lanthanum europium ruthenium silicide LaEuRu4Si4 (P4/mmm) / DFT (r2SCAN) / La 5d orbital occupancy per atom 2.1 / lanthanum 5d band centre (filled states only, Fermi level at zero) -2.84 eV / La 4f orbital occupancy per atom 0.2 / lanthanum 4f band centre (filled states only, Fermi level at zero) -2.00 eV / Eu 5d orbital occupancy per atom 1.7 / europium 5d band centre (filled states only, Fermi level at zero) -3.31 eV
barium yttrium iron oxide Ba2YFeO5 (Cmc2_1) / DFT (r2SCAN) / magnetic transition temperature (MFA) 499 K / Weiss temperature θW -490 K / width of the magnon spectrum 54 meV / maximum magnon velocity 29 km s⁻¹
intermetallic CrCo5Ga4 (P4/mmm) / DFT (r2SCAN) / real relative permittivity (n² − k²) at 633 nm 5.2 / optical dielectric constant (imaginary part, 633 nm) 17
BaPdPtSn2 (I-4m2) / DFT (r2SCAN) / ε″ (interband, 0.5 eV) 34 / ε″ (interband, 0.75 eV) 23 / ε″ (interband, 1 eV) 18 / ε″ (interband, 1.25 eV) 17 / ε″ (interband, 1.5 eV) 15 / ε″ (interband, 2 eV) 8.3
Rb2Hg2Te2S (C2/m) / r2SCAN+rVV10 / mh* along b 0.28 m_e / hole mass 11° off [10−1] 2.9 m_e / hole mass 23° off [101] 3.5 m_e
manganese chromium selenide MnCr2Se4 (C2/m) / DFT (r2SCAN) / elastic stiffness C46 -1.4 GPa
zirconium ruthenium silicide Zr3Ru2Si4 (C2/m) / DFT (r2SCAN) / average Bader charge of Zr 1.57 e / average Bader charge of Ru -1.33 e / average Bader charge of Si -0.52 e
Mg2Rh5GaB2 (P4/mbm) / DFT (r2SCAN) / Bader volume averaged over Mg sites 5.3 Å3 / Bader volume averaged over Rh sites 18.0 Å3 / Bader volume averaged over Ga sites 11.6 Å3 / Bader volume averaged over B sites 7.3 Å3
MoPd2Au (R-3m) / DFT (r2SCAN) / Mo–Pd nearest-neighbor distance 2.73 Å / shortest Au–Au distance 2.80 Å
lanthanum zinc oxide La2Zn2O5 (Pnma) / hybrid DFT (HSE06) / theoretical direct band gap 3.40 eV / theoretical band gap with SOC 3.40 eV
palladium zinc antimonide Pd5ZnSb (P4/mmm) / DFT (r2SCAN) / Pd 4d orbital occupancy per atom 9.4 / palladium 4d band centre (filled states only, Fermi level at zero) -2.60 eV / Zn 3d orbital occupancy per atom 10 / zinc 3d band centre (filled states only, Fermi level at zero) -6.75 eV / Sb 5s orbital occupancy per atom 1.5 / antimony 5s band centre (filled states only, Fermi level at zero) -10.10 eV
bismuth copper selenide BiCu6Se6 (Pnma) / DFT (r2SCAN) / Cu–Se nearest-neighbor distance 2.35 Å / Bi–Se nearest-neighbor distance 2.74 Å
thallium neptunium tin telluride Tl3NpSn2Te6 (C2/m) / r2SCAN+rVV10 / Te 5s projected DOS at the Fermi level (states/eV per Te atom) 0.009 / Te 5p projected DOS at the Fermi level (states/eV per Te atom) 0.56
C13H13N3OS (P2_1) / r2SCAN+rVV10 / H–O nearest-neighbor distance 1.00 Å / H–N nearest-neighbor distance 1.01 Å / C–H nearest-neighbor distance 1.08 Å / C–N nearest-neighbor distance 1.30 Å / C–O nearest-neighbor distance 1.34 Å / shortest N–N distance 1.36 Å
PS2F (Pnna) / r2SCAN+rVV10 / modulus of elasticity in shear 9.2 GPa / Young's modulus 23.6 GPa / transverse contraction ratio 0.28 / density ρ 2.24 g cm⁻³ / hydrostatic bulk modulus 12.2 GPa / AU 11
KClO3 (Pnma) / hybrid DFT (HSE06) / theoretical direct band gap 7.34 eV / theoretical band gap with SOC 7.33 eV [lab value: KClO3 (P21/m): band gap 8.0 eV (reflection and photoemission yield spectra)]
intermetallic LaZn9Al2 (I4_1/amd) / DFT (r2SCAN) / average Bader charge of La 1.45 e / average Bader charge of Zn -0.35 e / average Bader charge of Al 0.87 e
cobalt tantalum selenide CoTa2Se5 (Cmcm) / r2SCAN+rVV10 / Vzz(Co) -5.48 ×10²¹ V/m² / asymmetry parameter η of the Co EFG tensor 0.52 / Co quadrupolar coupling constant CQ (absolute value) 55.6 MHz / Co NQR frequency ν_NQR (highest line) 11.6 MHz / Vzz(Ta) -7.75 ×10²¹ V/m² / asymmetry parameter η of the Ta EFG tensor 0.58
Co2OF3 (Imma) / r2SCAN+U / E above hull 60 meV per atom / density ρ 4.78 g cm⁻³
Li5MnN4 (Pmmn) / r2SCAN shifted to the HSE06 gap / theoretical absorption onset relative to the band gap 0.18 eV / direct-transition absorption onset at α = 10 × 10⁴ cm⁻¹ 2.50 eV / 589 nm absorption coefficient due to k-conserving transitions 0.17 per μm / maximum theoretical PV efficiency for a 0.5-micrometer-thick absorber (direct absorption only) 17.7 %
sillenite-type Bi12GeO20 / DFT (r2SCAN) / Bi 6s orbital occupancy per atom 1.7 / occupied Bi 6s band center relative to the valence band maximum -8.10 eV / Bi 6p orbital occupancy per atom 1.4 / occupied Bi 6p band center relative to the valence band maximum -3.34 eV / Ge 4s orbital occupancy per atom 0.5 / occupied Ge 4s band center relative to the valence band maximum -6.42 eV
VPt7Ge2 (I4/mmm) / DFT (r2SCAN) / modulus of elasticity in shear 70.7 GPa / Young's modulus 191 GPa / transverse contraction ratio 0.35 / density ρ 16.3 g cm⁻³ / hydrostatic bulk modulus 211 GPa / AU 0.85
titanium gallium germanide Ti5Ga2Ge (I4/mcm) / DFT (r2SCAN) / local magnetic moment on Ga -0.04 μB / local magnetic moment on Ge -0.09 μB
intermetallic NiRh6Pt (C2/m) / DFT (r2SCAN) / net magnetization 0.00 μ_B/atom
lanthanum yttrium zinc sulfide La2YZnS5 (Cmc2_1) / DFT (r2SCAN) / La 5d projected DOS at the Fermi level (states/eV per La atom) 0.37 / La 4f projected DOS at the Fermi level (states/eV per La atom) 0.15 / Y 4d projected DOS at the Fermi level (states/eV per Y atom) 0.30 / Zn 3d projected DOS at the Fermi level (states/eV per Zn atom) 0.001 / S 3p projected DOS at the Fermi level (states/eV per S atom) 0.023
C10H8Br4Cu2S8 (P2_1/c) / r2SCAN+rVV10 / plasma energy 0.54 eV / square root of the mean-square Fermi velocity 1.09 ×10⁵ m/s / ρλ 244 ×10⁻¹⁶ Ω m² / lowest plasma frequency ωp 0.33 eV / max. plasma freq. 0.78 eV / resistivity × MFP along the best axis 129 ×10⁻¹⁶ Ω m²
intermetallic YSc2MgPt2 (P-3m1) / DFT (r2SCAN) / modulus of elasticity in shear 31.4 GPa / Young's modulus 84.2 GPa / transverse contraction ratio 0.34 / density ρ 8.03 g cm⁻³ / hydrostatic bulk modulus 84.7 GPa / AU 0.21
potassium plutonium selenide KPuSe2 (R-3m) / r2SCAN+rVV10 / local magnetic moment on Pu 4.83 μB / local magnetic moment on Se -0.07 μB
yttrium aluminum germanide Y2AlGe2 (P4/mbm) / DFT (r2SCAN) / bulk modulus B0 82 GPa
NpMgPd6 (P4/mmm) / DFT (r2SCAN) / Np 6d projected DOS at the Fermi level (states/eV per Np atom) 0.44 / Np 5f projected DOS at the Fermi level (states/eV per Np atom) 0.33 / Pd 4d projected DOS at the Fermi level (states/eV per Pd atom) 0.33
intermetallic ScPdAl2 (Cmcm) / DFT (r2SCAN) / Pd–Al nearest-neighbor distance 2.52 Å / Sc–Pd nearest-neighbor distance 2.73 Å
HfFe4B (P6/mmm) / DFT (r2SCAN) / width of the hyperbolic region 0.00 eV / average interband ε₂ between 800 and 2500 nm 46